Computed values

1. HfRhP (Pnma), +1.5% biaxial strain in the (001) plane: SevenNet-0 (machine-learned potential) cell volume per atom 15 A^3/atom
2. Cs2LiIrO6 (Fm-3m): MACE-MPA-0 (machine-learned potential) cell volume per atom 17 A^3/atom
3. Ca2Ga2O5 (Ima2), -2.4% uniaxial strain along [010]: PET-OMAD-S (machine-learned potential) cell volume per atom 12 A^3/atom
4. Cs3RbOBr2 (Immm): DFT-PBEsol cell volume per atom 40 A^3/atom
5. CuMo8 (I4/mmm): hybrid DFT (HSE06) cell volume per atom 15 A^3/atom
6. 6R-TaSe2 (R3m), +1% uniaxial strain along [11-20]: rVV10 cell volume per atom 23 A^3/atom [experiment: unstrained TaSe2 (P63/mmc): volume = 21.58 Å³/atom (diffraction)]
7. HfCr3Al2C2 (P3m1): DFT (LDA) cell volume per atom 12 A^3/atom
8. Sn4Si3 (R3m), +1% biaxial strain in the (0001) plane: PET-OMat-S (machine-learned potential) cell volume per atom 30 A^3/atom
9. PbRu2S6 (P-31m), at 6 GPa: DFT (LDA) cell volume per atom 17 A^3/atom
10. Y4Bi2Se9 (P-1): r2SCAN+D3(BJ) cell volume per atom 29 A^3/atom
11. n-butane (C4H10), at 1 GPa: PET-OMAD-S+D3(BJ) (machine-learned potential) cell volume per atom 7 A^3/atom
12. Sc6AsP2Sb3 (C2/m), -1% biaxial strain in the (010) plane: DFT (r2SCAN) cell volume per atom 22 A^3/atom
13. NaPdAu3C6N6 (P312), at 12 GPa: DFT (r2SCAN) cell volume per atom 13 A^3/atom
14. In3CuO (P4/mbm): DFT-PBEsol cell volume per atom 19 A^3/atom
15. AgF2H (R-3m), +2% biaxial strain in the (0001) plane: DFT-PBEsol cell volume per atom 14 A^3/atom
16. Rh4NiCu (P3m1), -2.4% uniaxial strain along [0001]: PET-OMat-S (machine-learned potential) cell volume per atom 13 A^3/atom
17. AgIn6Bi (P4/mmm): r2SCAN+SOC cell volume per atom 26 A^3/atom
18. TaPt2SSe5 (P3m1): r2SCAN+rVV10 cell volume per atom 22 A^3/atom
19. AlGa3O6 (R3), +1% biaxial strain in the (0001) plane: GFN1-xTB (tight binding) cell volume per atom 10 A^3/atom
20. Mg3Cd3S4Se2 (P3m1), +1.5% biaxial strain in the (0001) plane: GAM cell volume per atom 27 A^3/atom
21. W2Ru3Ni (Cm), +1.2% biaxial strain in the (100) plane: DFT-PBEsol cell volume per atom 14 A^3/atom
22. ordered InP0.375Sb0.625 (Cm), Cm order with 46% unlike pairs: DFT (r2SCAN) cell volume per atom 31 A^3/atom
23. Ba3RhC3N3 (P63/m), +1.6% uniaxial strain along [11-20]: PET-OMat-S (machine-learned potential) cell volume per atom 22 A^3/atom
24. MoPt2 (Immm): DFT (r2SCAN) cell volume per atom 15 A^3/atom [experiment: volume = 14.77 Å³/atom (diffraction)]
25. Ca2SiS4 (P21/m): PET-OMat-S (machine-learned potential) cell volume per atom 23 A^3/atom
26. Ag2PtCu4Al3 (P3m1): EAM (force field) cell volume per atom 16 A^3/atom
27. Mn2Fe3Co2Pt (C2/m), +3.6% uniaxial strain along [001]: DFT-PBEsol cell volume per atom 12 A^3/atom
28. Co2Al5 (P63/mmc), -0.8% biaxial strain in the (11-20) plane: SevenNet-0 (machine-learned potential) cell volume per atom 14 A^3/atom [experiment: unstrained Co2Al5 (P63/mmc): volume = 13.67 Å³/atom (diffraction)]
29. CaLa2RhO6 (R-3): DFT (r2SCAN) cell volume per atom 14 A^3/atom
30. AuCu2Li (I-4m2): r2SCAN+SOC cell volume per atom 13 A^3/atom
31. FeB-type HfSi: DFT-PBEsol cell volume per atom 17 A^3/atom [experiment: volume = 16.97 Å³/atom (diffraction)]
32. La3LuBiSb3 (Amm2), -0.75% biaxial strain in the (001) plane: DFT (r2SCAN) cell volume per atom 34 A^3/atom